AlCdN₃Si (space group P2₁, #4), (100) in-plane biaxial strain of -3%
functional: PBEsol
volume: 10.9 Å³ per atom

Mn₂Ta (space group I4/mmm, #139)
functional: PET-OMat-S (machine-learned potential)
volume: 13.5 Å³ per atom
observed: Mn2Ta (P63/mmc): volume 13.26 Å³/atom (diffraction)

CsF₆Rh (space group R3̄, #148)
functional: PBEsol
volume: 17.7 Å³ per atom

Mo₃S₄Se₂ (space group P3m1, #156)
functional: r2SCAN+rVV10
volume: 18.8 Å³ per atom

ZnAl2SnO6 (space group P-3m1), +1.6% biaxial strain in the (0001) plane
functional: MACE-MPA-0+D3(BJ) (machine-learned potential)
volume: 11.3 Å³ per atom

Al₂RuTi (space group I4̄m2, #119)
functional: r2SCAN
volume: 14.3 Å³ per atom

AlB₂N₃ (space group Imm2, #44), under 10 GPa pressure
functional: SG4
volume: 7.0 Å³ per atom

AlIr₂YZr (space group I4̄m2, #119), uniaxial strain ∥ [001]: -1.2%
functional: PET-OMat-S (machine-learned potential)
volume: 20.0 Å³ per atom

zinc-blende BeSe (space group F-43m)
functional: LDA
volume: 16.5 Å³ per atom

Cu2InGaW4O16 (space group C2)
functional: HSE06
volume: 11.4 Å³ per atom

Ca₃InO (space group Pm3̄m, #221)
functional: optB88-vdW
volume: 22.8 Å³ per atom

Ag₂MgSi₂Sr (space group P3̄m1, #164)
functional: vdW-DF-cx
volume: 20.6 Å³ per atom